| Compound | Symmetry | System | Theory | Volume [Å³ per atom] | experimental value |
|---|---|---|---|---|---|
| Ge2IrPdSi2 | R-3m | - | PBEsol | 16.5 | - |
| C8H24Cl2CuN4O8 | P-1 | - | r2SCAN+rVV10 | 8.4 | volume = 9.29 Å³/atom (297 K, diffraction) |
| Co3Ti3V2 | Immm | - | MACE-MPA-0 (machine-learned potential) | 13.3 | - |
| Ti2NbCu12 | I4/m | at 15 GPa | PET-OMat-S (machine-learned potential) | 11.8 | - |